triclinic NbTe3Br6 [P1, No. 1] was studied in r2SCAN+rVV10, where its volume equals 33.8 Å³/atom.
monoclinic CsLu3O5 [C2/m, No. 12] was studied in r2SCANh, where its volume equals 16.8 Å³/atom.
Within r2SCAN, Ti2Nb3S2 [I4/mmm] is found to have a volume of 17.2 Å³/atom.
Cu5F14 [P-1] was studied in r2SCAN, where its volume equals 11.6 Å³/atom.
Within r2SCAN, cubic LiMnPtGe [F-43m, No. 216] is found to have a volume of 14.2 Å³/atom.
EuPd2Sn2 [P4/nmm] was studied in r2SCAN, where its volume equals 22.7 Å³/atom.
L12 Mn3Rh [Pm-3m, No. 221] was studied in PBE, where its volume equals 12.5 Å³/atom.
In the lab, LuRuB2 (Pnma) shows a volume of 11.93 Å³/atom (diffraction). Within r2SCAN, orthorhombic LuRuB2 [Pnma, No. 62] is found to have a volume of 11.9 Å³/atom.
orthorhombic Cs2Co3Cl8 [Cmmm, No. 65] was studied in r2SCAN+U+rVV10, where its volume equals 23.5 Å³/atom.
Within PBE, tetragonal Ca2MnAsCl3 [P4/mmm, No. 123] is found to have a volume of 25.7 Å³/atom.
Within r2SCAN, orthorhombic RbInH2 [Pnma, No. 62] is found to have a volume of 23.8 Å³/atom.
rhombohedral Hf6Pd3Au4Sn7 [R3, No. 146] was studied in r2SCAN, where its volume equals 22.6 Å³/atom.
Within r2SCAN, cubic U4Ru7Ge6 [Im-3m, No. 229] is found to have a volume of 17.1 Å³/atom.
rhombohedral Rb3Mo7S14F3 [R3, No. 146] (spin-unpolarized) was studied in r2SCAN+rVV10, where its volume equals 21.2 Å³/atom.
KCuS [Cmcm] was studied in r2SCAN+rVV10, where its volume equals 24.1 Å³/atom.
orthorhombic BaFe2Te2Se [Amm2, No. 38] was studied in r2SCAN, where its volume equals 29.5 Å³/atom.
Experimentally, K3SbSe4 (R3c) has a volume of 31.74 Å³/atom (diffraction). Within r2SCAN+rVV10, rhombohedral K3SbSe4 [R3c, No. 161] is found to have a volume of 31.4 Å³/atom.
tetragonal MnNi4RuPt2 [I4/mmm, No. 139] was studied in r2SCAN, where its volume equals 12.7 Å³/atom.
Within r2SCAN, monoclinic Li5MoAs3 [C2/m, No. 12] is found to have a volume of 18.1 Å³/atom.
Within r2SCAN, cubic LiCu2Al [Fm-3m, No. 225] is found to have a volume of 12.4 Å³/atom.
When Ba2CrO4 (Pna21) is measured, the volume is 16.76 Å³/atom (diffraction). orthorhombic Ba2CrO4 [Cmce, No. 64] was studied in r2SCAN+U, where its volume equals 14.8 Å³/atom.
Co3PdH [Pm-3m] was studied in PBE, where its volume equals 10.0 Å³/atom.
Experimentally, Rb2LiVS4 (Fddd) has a volume of 27.53 Å³/atom (diffraction). Within r2SCAN+rVV10, Rb2LiVS4 [Fddd] is found to have a volume of 27.1 Å³/atom.
Experimentally, InAs (F-43m) has a volume of 27.79 Å³/atom (diffraction). Within PBE, tetragonal InAs [I-4m2, No. 119] is found to have a volume of 23.4 Å³/atom.
As measured, TlInS2 (P63/mmc) has a volume of 23.43 Å³/atom (diffraction). TlSe-type TlInS2 was studied in r2SCANh, where its volume equals 26.1 Å³/atom.
Within r2SCAN, AgAu [I41/amd] is found to have a volume of 17.4 Å³/atom.
Within r2SCAN+U, orthorhombic RbFe2F7 [Pmc2_1, No. 26] is found to have a volume of 14.5 Å³/atom.
monoclinic Ta2Ni3Ir2Pt [Pm, No. 6] was studied in r2SCAN, where its volume equals 13.7 Å³/atom.
hexagonal Y2Co17 was studied in r2SCAN, where its volume equals 12.6 Å³/atom.
Within r2SCAN+rVV10, orthorhombic Au2ReBr2Cl4 [P2_12_12, No. 18] is found to have a volume of 25.1 Å³/atom.
Within r2SCAN+rVV10, tetragonal CsTaN2Br6 [I-4m2, No. 119] is found to have a volume of 30.4 Å³/atom.
triclinic HgGaI3Br [P-1, No. 2] was studied in optB86b-vdW, where its volume equals 37.1 Å³/atom.